Calculations on Ag3Cu3Sn2 (#6) (+3% uniaxial strain along [100]) with PBE yield a computed band gap of 0.00 eV.
Calculations on PbF2 (P42/mnm) with PET-MAD-S 1.6 (machine-learned potential) yield an energy relative to the Pnma structure of 80.69 meV/atom.
Calculations on ZrV2H4 (#88) (+3.6% biaxial strain in the (110) plane) with MACE-MPA-0 (machine-learned potential) yield a volume of 8.8 Å³/atom.
With PBE, we obtain for Ru5Co (#164) (+3% biaxial strain in the (0001) plane, other dimensions held) a net moment of 0.21 μB/atom.
With SevenNet-l3i5 (machine-learned potential), we obtain for Li2CdZnF6 (#146) (-1.5% biaxial strain in the (11-20) plane) a volume of 11.6 Å³/atom.
Calculations on defect stannite ZnGa2S4 with HSE06@PBE yield a computed smallest direct gap of 3.136 eV.
Calculations on CaMnSnO4 (#74) (+1% uniaxial strain along [100]) with PBE yield a lattice constant a of 6.523 Å, a lattice constant b of 6.505 Å, a lattice constant c of 9.323 Å, a density of 4.663 g/cm³, a mean distance to the nearest neighbour of 2.138 Å and a shortest distance from Mn to its first shell of neighbours of 2.195 Å.
Experiment gives unstrained Ga (Cmce) a volume of 19.59 Å³/atom (diffraction). Calculations on alpha-Ga (+1% biaxial strain in the (100) plane) with SevenNet-0 (machine-learned potential) (remark: doubtful: it relaxed to a cell whose proportions differ from the given one's by over 8%) yield a volume of 20.4 Å³/atom.
Calculations on Zn6S3Te2Se (#157) with PBEsol yield a mean electron mass of 0.12 m_e.
Calculations on Mg2Zn2S2SeTe (#1) (-3% biaxial strain in the (001) plane) with HSE06@PBE yield a computed band gap of 2.61 eV.
With WC, we obtain for MnP-type NiSi (Pnma) a density of states within about 0.2 eV of the Fermi level of 0.256 states/eV per atom.
With PBE0@PBE, we obtain for CaZnO2 (#156) (+1% biaxial strain in the (0001) plane) a computed smallest direct gap of 4.717 eV.
With PBEsol, we obtain for TaAlN2 (#164) a density of states within about 0.2 eV of the Fermi level of 0.220 states/eV per atom and a mean Fermi velocity of 5.159 10⁵ m/s.
In experiments on Co (Fm-3m), the bulk modulus is 187 GPa (fcc). With PBEsol, we obtain for face-centered cubic Co a bulk modulus of 241 GPa.
Calculations on ScTaO4 (#115) with LDA (remark: without LO-TO splitting) yield a top optical phonon of 697 cm-1.
Calculations on SnPtS4 (#12) (+3% biaxial strain in the (001) plane) with LDA (VWN) yield a hole mass (harmonic mean over directions) of 0.716 m_e.
Experiment gives WO3 (hexagonal, P6/mmm) a band gap of 2.74 eV (nanostructure, UV-vis diffuse reflectance). With PBE0@PBE, we obtain for hexagonal WO3 (#191) a computed band gap of 2.80 eV.
With PBE0, we obtain for SnTiN2Cl2 (#25) a computed smallest direct gap of 3.088 eV.
With LDA, we obtain for SbGaSe2Te (#6) (+3% uniaxial strain along [100]) a density of states within about 0.2 eV of the Fermi level of 0.298 states/eV per atom.
As measured, unstrained ZnS (zinc blende, F-43m) has a band gap of 3.7 eV. With mBJ, we obtain for zinc blende ZnS (#216) (-1% biaxial strain in the (111) plane) a computed band gap of 3.81 eV.
Calculations on LiAgCl2 (#123) with PBE yield a hole mass (harmonic mean over directions) of 0.660 m_e, a shear modulus (Hill average) of 10.91 GPa, a Young's modulus (Hill average) of 29.83 GPa, an elastic constant C11 of 52.45 GPa and an elastic constant C12 of 29.44 GPa.
With SevenNet-l3i5 (machine-learned potential), we obtain for CdHgSe2 (#160) an energy of formation of -0.42 eV/atom.
With PBE, we obtain for Ti2CO2 (#119) (+3% uniaxial strain along [100]) a volume of 13.6 Å³/atom.
With SevenNet-0 (machine-learned potential), we obtain for TeMoO6 (#99) (remark: without LO-TO splitting) a top optical phonon of 919 cm-1.